| Crystal | Symmetry | System | Method | Remark | Calculated band gap [eV] | measured |
|---|---|---|---|---|---|---|
| Au5Cr3 | Cmmm | at a pressure of 4 GPa | DFT (PBEsol) | not the ground state | 0.0 | - |
| RbGdS2 | P63/mmc | - | hybrid DFT (HSE06) | - | 3.1 | RbGdS2 (R-3m): band gap 3.86 eV (doped, band edge in photoluminescence excitation) |
| Ni3CoGeSi3 | Pm | - | r²SCAN+rVV10 | - | 0.0 | - |
| Pt3MnLa2As4 | P-4m2 | FM ordering | DFT-LDA | - | 0.0 | - |
| MnNb2Zr | P4/mmm | uniaxial ε_[110] = +4.5%, ε⊥ = 0 | WC | - | 0.0 | - |
| Pt3Cu3Rh2 | C222 | - | HISS | - | 0.0 | - |
| C4H6I2N2Zn | Cmcm | at a pressure of 0.5 GPa | sX-LDA | - | 4.6 | - |
| Au5Ag2 | R-3m | - | hybrid DFT (HSE06) | - | 0.0 | - |